{"formula": "Cu2ZrS3", "sg": "#11", "xc": "HSE06+D3(BJ)", "calculated smallest direct gap [eV]": 1.455}
{"formula": "InGaP2", "sg": "#156", "xc": "LDA", "calculated smallest direct gap [eV]": 0.450, "experiment": "InGaP2 (alloy, F-43m): band gap 1.9 eV (295 K)"}
{"formula": "Cs2RbAsF6", "sg": "#225", "case": "-1.2% equibiaxial strain in (110)", "xc": "HSE06", "calculated smallest direct gap [eV]": 5.869, "strain energy [meV per atom]": 1.213, "mean biaxial stress (tension positive) [GPa]": -0.622}
{"formula": "K4Li2AlGaP4", "sg": "#23", "case": "+1.5% (001) biaxial strain, out-of-plane dimension fixed", "xc": "r2SCAN", "calculated smallest direct gap [eV]": 2.214}
{"formula": "InGa6As7", "sg": "#160", "case": "-0.8% equibiaxial strain in (0001)", "xc": "r2SCAN", "calculated smallest direct gap [eV]": 0.497}
{"formula": "Na3LuCl6", "sg": "#146", "xc": "HSE06", "calculated smallest direct gap [eV]": 6.802, "harmonic mean of the directional hole effective masses [m_e]": 1.635}
{"formula": "Cd3BeSe4", "sg": "#160", "xc": "HSE06", "calculated smallest direct gap [eV]": 1.790, "harmonic mean of the directional hole effective masses [m_e]": 0.316, "shear modulus (VRH average) [GPa]": 16.98, "polycrystalline Young's modulus (Hill) [GPa]": 46.08, "elastic stiffness coefficient c11 [GPa]": 71.55, "elastic stiffness coefficient c12 [GPa]": 41.74}
{"formula": "Be2Cd3SSe4", "sg": "I-4m2", "case": "on the lattice of Be2Zn3SSe4", "xc": "HSE06", "calculated smallest direct gap [eV]": 2.354}
{"formula": "C52H46Se4", "sg": "#2", "xc": "LDA", "calculated smallest direct gap [eV]": 1.665}
{"formula": "Mg2AlTaO6", "sg": "#146", "xc": "HSE06", "calculated smallest direct gap [eV]": 6.357, "harmonic mean of the directional hole effective masses [m_e]": 1.681}
{"formula": "SnZn3S2Se2", "sg": "Cmm2", "xc": "SOGGA11-X", "calculated smallest direct gap [eV]": 3.925}
{"formula": "Mg2Cu4SiGeS6Se2", "sg": "#8", "case": "under an applied pressure of 10 GPa", "xc": "HSE06", "calculated smallest direct gap [eV]": 2.485, "harmonic mean of the directional hole effective masses [m_e]": 0.565}
{"formula": "AgLaSe2", "sg": "#166", "xc": "MGGAC", "calculated smallest direct gap [eV]": 2.611}
{"formula": "C7H9N", "sg": "#43", "case": "under an applied pressure of 1 GPa", "xc": "HSE06+D3", "calculated smallest direct gap [eV]": 5.308}
{"formula": "TlCu2InCl6", "sg": "R-3", "case": "-0.75% uniaxial strain along [11-20]", "xc": "evGW0@PBEsol", "calculated smallest direct gap [eV]": 3.295}
{"formula": "C10H12N2O8S2", "sg": "#2", "case": "under an applied pressure of 1.5 GPa", "xc": "r2SCANh", "calculated smallest direct gap [eV]": 4.895}
{"formula": "Ga3Al2P3As2", "sg": "#160", "case": "lattice fixed to that of In3Al2P3As2", "xc": "HSE06", "calculated smallest direct gap [eV]": 1.226}
{"formula": "C7H3F2As", "sg": "#11", "xc": "HSE06+D3(BJ)", "calculated smallest direct gap [eV]": 3.291}
{"formula": "SnZnSSe", "sg": "#156", "xc": "DD-RSH-CAM", "calculated smallest direct gap [eV]": 1.816}
{"formula": "barium difluoride", "sg": "#129", "case": "uniaxially strained by -1.5% along [110], zero transverse strain", "xc": "HSE06", "calculated smallest direct gap [eV]": 8.472, "strain energy [meV per atom]": 0.833, "uniaxial stress (tension positive) [GPa]": -0.995, "experiment": "unstrained BaF2 (Fm-3m): smallest direct gap 11.0 eV (far-UV reflectance)"}
{"formula": "ZnCs2CdF6", "sg": "#123", "case": "under an applied pressure of 3 GPa", "xc": "HSE06", "calculated smallest direct gap [eV]": 6.703}
{"formula": "C20H8Cl2Mn2O8S2", "sg": "P-1", "xc": "DD-RSH-CAM+SOC", "calculated smallest direct gap [eV]": 4.881}
{"formula": "orthorhombic mercury monoxide", "case": "-1.5% [100] uniaxial strain", "xc": "LDA (VWN)", "calculated smallest direct gap [eV]": 1.501}
{"formula": "Na3Ag3As2", "sg": "#166", "xc": "rev-vdW-DF2", "calculated smallest direct gap [eV]": 0.555}